Computed values

Compound & Space group & System & experiment & Theory & Remark & Result \\
\hline
CrCo2 & P63/mmc & - & - & DFT (PBEsol) & - & density of states within about 0.2 eV of the Fermi level 1.083 states/eV per atom; shear modulus (Hill average) 144.5 GPa; Young's modulus (Hill average) 369.7 GPa; elastic constant C11 490.7 GPa; elastic constant C12 206.4 GPa; elastic constant C13 138.6 GPa \\
RbBa2TaO5 & Immm & keeping the RbSr2TaO5 lattice & - & r2SCAN+D3(BJ)-ATM & - & mean electronic relative permittivity 4.001; long-wavelength refractive index (mean over directions) 2.000 \\
AgCu2I4 & P-42m & ε_biax = -2.4% in the (001) plane & - & PET-MAD-S 1.6 (machine-learned potential) & - & energy relative to the unstrained cell 2.363 meV/atom; mean in-plane stress, positive in tension -0.485 GPa \\
rock-salt GaTe & Fm-3m & +6.75% shear strain between [001] and [110] & unstrained GaTe (monoclinic, C2/m): highest zone-centre phonon = 283.8 cm⁻¹ (angle-resolved polarized Raman) & hybrid DFT (HSE06) & without LO-TO splitting & highest zone-center phonon frequency 83 cm⁻¹ \\